At the DD-RSH-CAM level, the point defect As$_{\mathrm{O}}$ (site 1 of 2) in ramsdellite TiO$_{2}$ (1 in every 16 substituted) shows a net spin moment of the cell of 1 μB and a largest spin moment on one atom of 0.397 μB.

According to PET-OMAD-S+D3(BJ) (machine-learned potential), a sheet of YInI6 (space group C2) (3 layers) has a cleavage energy of 0.35 J/m².

At the PBEsol level, the point defect Cu$_{\mathrm{i}}$ (q = 0) in Sn$_{3}$VS$_{8}$ (space group R-3m, #166) (24 atoms per supercell) shows a density of states within about 0.4 eV of the Fermi level of 0.348 states/eV per atom, a spin polarisation near the Fermi level of 62.53 %, a net spin moment of the cell of 2.998 μB and a largest spin moment on one atom of 1.189 μB.

At the vdW-DF2 level, MgGe$_{2}$I$_{6}$ (space group C2/m, #12) shows a hole mass (harmonic mean over directions) of 0.904 m_e.

At the PBEsol level, MnGe (space group P6/mmm, #191) shows a density of states within about 0.2 eV of the Fermi level of 0.714 states/eV per atom, a spin polarisation near the Fermi level of 27.19 % and a largest spin moment on one atom of 1.908 μB. In experiments on MnGe (B20, P213), the ordered moment is 1.81 μB (for Mn, neutron powder diffraction).

According to PBEsol, GaAg$_{2}$Ca (space group Pnma, #62) has a volume of 20.1 Å³ per atom.

At the HSE06 level, the (10-10) facet of Cu$_{3}$Ag$_{2}$Co (space group P-3m1, #164) (film 4.6 angstroms in thickness) (remark: doubtful) shows a work function of 4.35 eV.

According to N12, the (100) facet of Ga$_{2}$IrO$_{6}$ (space group Pnnm, #58) (film 9.0 angstroms in thickness) (remark: doubtful: it includes the strain energy of another functional's geometry) has a surface energy of 0.68 J/m².

According to rMS-RPBEl, Cd$_{2}$GeAs$_{4}$ (space group Pnma, #62) (remark: doubtful: it includes the strain energy of another functional's geometry) has an energy of formation of -0.08 eV per atom.

At the rVV10 level, a nanosheet of 1T-Ta$_{2}$CS$_{2}$ (2-layer slab) shows a work function of 5.54 eV.

According to OFR2, the point defect O$_{\mathrm{i}}$ (q = 0) in PdPt$_{6}$V (space group P4/mmm, #123) (vs. pure elements, 32 atoms/cell) (remark: doubtful: it includes the strain energy of another functional's geometry) has a defect formation energy of 2.49 eV.

According to HSEsol, the (001) facet of RhCa$_{2}$N$_{2}$ (space group I4/mmm, #139) (film 6.1 angstroms in thickness) has a work function of 2.41 eV.

According to PBEsol, Ga$_{5}$YLa$_{4}$ (space group P4/mmm, #123) has an energy of formation of -0.58 eV per atom.

According to HSE06, Mo$_{2}$Ba$_{3}$O$_{9}$ (space group R-3c, #167) has a density of 5.993 g/cm³, a mean distance to the nearest neighbour of 2.062 Å, a lattice constant a of 10.12 Å, a lattice constant c of 14.01 Å and a mean distance from Mo to its 3 nearest neighbours of 1.784 Å.

At the LDA level, the point defect v$_{\mathrm{Se}}$ (q = 0) in Ge$_{4}$SeTe$_{3}$ (space group Cm, #8) (vs. pure elements, 32 atoms/cell) (remark: doubtful: it includes the strain energy of another functional's geometry) shows a defect formation energy of 2.45 eV.

At the HSE06 level, a neutral Cu-on-Pd antisite in V3PdCu (space group I4mm) (25-atom cell, from the pure elements) (remark: doubtful: it includes the strain energy of another functional's geometry) shows a defect formation energy of 0.93 eV.

According to HSE06, the (100) facet of InAg$_{2}$BaSe$_{4}$ (space group I-42m, #121) (film 3.6 angstroms in thickness) has a density of states within about 0.2 eV of the Fermi level of 1.037 states/eV per atom.

According to M05, Te substituting for Se (site 2 of 2) in SeS (space group P212121) (1 in 16) has a calculated widest gap near the Fermi level of 2.923 eV and a calculated gap between filled and empty levels of 2.923 eV.

According to HSE06, the point defect In$_{\mathrm{Sn}}$ in SnCd$_{3}$Se$_{4}$ (space group I-42m, #121) (1 in every 4 substituted) has a calculated widest gap near the Fermi level of 0.522 eV and a calculated gap between filled and empty levels of 0.000 eV.

At the MACE-MPA-0 (machine-learned potential) level, the (010) facet of InHg$_{2}$CuSe$_{4}$ (space group Cm, #8) (film 8.4 angstroms in thickness) shows a surface energy of 0.18 J/m².

According to r2SCAN+D3(BJ), GaInS$_{3}$ (space group Cmc2$_{1}$, #36) has a lattice constant a of 3.763 Å, a lattice constant b of 19.20 Å, a lattice constant c of 6.153 Å, a density of 4.194 g/cm³, a mean distance to the nearest neighbour of 2.327 Å and a mean spacing of the layers of 9.601 Å. In experiments on it, a = 3.811, b = 19.06, c = 6.194 Å (on the paper's own axes).

According to MS-PBEl, the point defect v$_{\mathrm{Pt}}$ (q = 0) (site 3 of 4) in CuPt$_{8}$Y$_{3}$ (space group Cm, #8) (vs. pure elements, 36 atoms/cell) (remark: doubtful: it includes the strain energy of another functional's geometry) has a defect formation energy of 2.46 eV.

According to PBEsol, SnIn$_{2}$Rh$_{2}$ (space group P-3m1, #164) has an elastic constant C33 of 226.8 GPa, an elastic constant C44 of 52.88 GPa, a Poisson's ratio (Hill average) of 0.327, a longitudinal speed of sound in a polycrystal of 4.624 km/s, a transverse speed of sound in a polycrystal of 2.346 km/s and an elastic Debye temperature of 294.2 K.

According to PBEsol, Zr6GaBi2 (space group P-62m) has an elastic constant C33 of 148.6 GPa, an elastic constant C44 of 65.09 GPa, a highest zone-centre vibration of the computed cell of 270.3 cm⁻¹, a Poisson's ratio (Hill average) of 0.290, a longitudinal speed of sound in a polycrystal of 4.634 km/s and a transverse speed of sound in a polycrystal of 2.521 km/s.

At the r²SCAN level, Cd$_{3}$Zn$_{2}$SeTe$_{4}$ (space group P1, #1) shows a calculated band gap of 1.32 eV.

According to r²SCAN, Hf$_{4}$B$_{3}$C (space group Pm-3m, #221) has a density of 11.60 g/cm³, a mean distance to the nearest neighbour of 2.385 Å, a mean distance from C to its 6 nearest neighbours of 2.385 Å and a mean distance from B to its 6 nearest neighbours of 2.385 Å.

According to rev-vdW-DF2, Ga$_{3}$In$_{5}$S$_{8}$ (space group Cm, #8) has a volume of 24.6 Å³ per atom.

At the PET-MAD-S 1.6 (machine-learned potential) level, HfNb2Zr3GeSi2 (space group Amm2) (remark: doubtful: the cell and its end members may not have kept one structure) shows an energy of mixing from Hf3Zr3GeSi2 and Nb3Zr3GeSi2 in the P-62m structure of 0.534 meV/atom.

According to LDA, a nanosheet of rhombohedral CrCl$_{3}$ (space group R-3, #148) (2-layer slab) has a largest spin moment on one atom of 2.693 μB, a magnetocrystalline anisotropy (positive for an easy axis) of 0.008 meV/atom, a magnetocrystalline anisotropy per area of the film (positive for an easy axis) of 0.065 mJ/m² and an orbital moment of the most magnetic element of -0.028 μB.

At the PBEsol level, the (001) surface of Mg2Ni4C (space group I41/amd) (5.6 Å film) shows a calculated band gap of 0.00 eV.

At the PBEsol level, the (100) facet of CdSe (space group Pmmn, #59) (film 4.3 angstroms in thickness) shows a surface energy of 0.26 J/m².

According to r²SCAN, NbTaHf (space group I4mm, #107) has a volume of 19.4 Å³ per atom.